Calculated properties

[r2SCAN+rVV10] almandine garnet Fe3Al2Si3O12: calculated minimum direct energy gap = 0.84 eV
[rVV10] Pd(IO3)2 in Pbca, #61: volume = 14.9 Å³ per atom; vs measured: volume = 14.76 Å³/atom (293 K, diffraction)
[vdW-DF2] FeB-type MnB: volume = 8.7 Å³ per atom; vs measured: volume = 8.59 Å³/atom (300 K, diffraction)
[r2SCAN-L] Pt5Se4 in P2_1/c, #14: ΔE_f = -0.33 eV/atom; vs measured: formation enthalpy = -265.4 kJ/mol (298 K)
[rev-vdW-DF2] CaMgSi in Pnma, #62: volume = 22.5 Å³ per atom; vs measured: volume = 22.68 Å³/atom (100 K, diffraction)
[MS2] Ba2SmInSe5 in Cmc2_1, #36: lattice parameter a = 4.306 Å, unit cell dimension b = 19.029 Å, unit cell dimension c = 13.341 Å; vs measured: a = 4.287, b = 18.805, c = 13.25 Å (153 K, diffraction, on the paper's own axes)
[r2SCAN+D3] B19 TiPd in Pmma: ΔE_f = -0.56 eV/atom
[B3LYP] NaCl-type YbS: calculated energy gap = 1.60 eV; vs measured: band gap = 1.3 eV
[optB86b-vdW] ZrAu2 in I4/mmm, #139: spin magnetic moment of Zr = 0.00 μ_B
[RPBE] Cs2SnI6 in Fm-3m: ΔE_f = -0.92 eV/atom
[optB88-vdW] Heusler Ni2HfAl in Fm-3m: lattice parameter a = 6.078 Å; vs measured: a = 6.08 Å
[LAK] CsBi3Se5 in Pnma, #62, geometry: r2SCAN-rVV10: calculated energy gap = 1.53 eV
[GGA-PBEsol] Ba(N3)2 in P21/m: ΔE_f = -0.27 eV/atom; vs measured: formation enthalpy = -22.26 kJ/mol (thermochemical measurement)
[vdW-DF3-opt2] Er in P63/mmc: elastic stiffness constant C33 = 95.4 GPa, elastic stiffness constant C44 = 29.3 GPa, elastic stiffness constant C66 = 29.7 GPa; vs measured: C33 = 84.45 GPa (hcp, 300 K), C44 = 27.53 GPa (hcp, 300 K)
[r²SCAN] hexagonal GeO2: calculated energy gap = 4.22 eV; vs measured: band gap = 6.6 eV (hexagonal, quartz type)
[r²SCAN] chalcopyrite ZnSnAs2: calculated energy gap = 0.31 eV; vs measured: band gap = 0.7 eV
[vdW-DF-cx] Sr3Cu2Sc2O5S2 in I4/mmm, #139: lattice parameter a = 4.058 Å, unit cell dimension c = 25.588 Å; vs measured: a = 4.076, c = 25.985 Å (diffraction)
[vdW-DF2] NaI in Fm-3m, #225: volume = 35.5 Å³ per atom; vs measured: volume = 33.90 Å³/atom (diffraction)
[r2SCAN+rVV10] wakefieldite (YVO4): calculated minimum direct energy gap = 3.33 eV; vs measured: band gap = 3.8 eV (zircon, single crystal, optical absorption and reflectance)
[DFT-LDA] Ba(IO3)2·H2O in C2/c, #15: lattice parameter a = 12.806 Å, unit cell dimension b = 7.702 Å, unit cell dimension c = 8.767 Å, lattice parameter β = 131.11 deg; vs measured: b = 7.981 Å (single crystal, 295 K, single-crystal X-ray diffraction, on the paper's own axes)
[r²SCAN] δ-TaN in Fm-3m, #225: cohesive energy (E_c) = 7.30 eV/atom; vs measured: TaN (hexagonal, P-62m): cohesive energy = 7.8 eV per atom (atomization enthalpy at 298 K, thermochemical cycle)
[revPBE] HfAg in P4/nmm: lattice parameter a = 3.464 Å, unit cell dimension c = 6.716 Å
[BEEF-vdW] orthorhombic I: calculated energy gap = 1.17 eV; vs measured: band gap = 1.3 eV
[revTPSS] 413 MAX phase AlTi4N3: volume = 11.2 Å³ per atom; vs measured: volume = 11.33 Å³/atom (diffraction)
[optB86b-vdW] ZnAs2 in P2_1/c, #14: lattice parameter a = 9.299 Å, unit cell dimension b = 7.710 Å, unit cell dimension c = 8.061 Å, lattice parameter β = 102.54 deg; vs measured: a = 9.287, b = 7.691, c = 8.01 Å (X-ray diffraction, on the paper's own axes)
[PBE0] UAl3 in Pm-3m: volume = 19.7 Å³ per atom; vs measured: volume = 19.23 Å³/atom (diffraction)
[RPBE] wolframite-type MgWO4 in P2/c (remark: without LO-TO splitting): highest phonon wavenumber at q = 0 (without LO–TO splitting) = 870 1/cm; vs measured: highest zone-centre phonon = 916.8 cm⁻¹ (wolframite, highest Raman-active mode (Ag); infrared modes not listed, Raman spectroscopy)
[revPBE+D3] thortveitite-type Mn2P2O7 in C2/m (remark: D3 may have made this false): spin magnetic moment of Mn = 4.14 μ_B
[PBE+D3] rock-salt TmAs in Fm-3m, #225: volume = 22.8 Å³ per atom; vs measured: volume = 23.28 Å³/atom (diffraction)
[AM05] layered LiCoO2: volume = 7.9 Å³ per atom; vs measured: volume = 8.06 Å³/atom (diffraction)
[r2SCAN+D3] Bi3(TeO6)(BO3) in P63: volume = 13.8 Å³ per atom; vs measured: volume = 13.97 Å³/atom (293 K, diffraction)
[HSE06+D3] pseudo-hollandite TlCr5Se8 (remark: D3 may have made this false): magnetization M = 1.07 μB per atom